DFT results

In experiments on NaAlSiO4 (P63), the volume is 13.09 Å³/atom (diffraction). nepheline (NaAlSiO4) (P6_3) was studied in r2SCAN+rVV10, where its V/N equals 12.1 Å3/atom.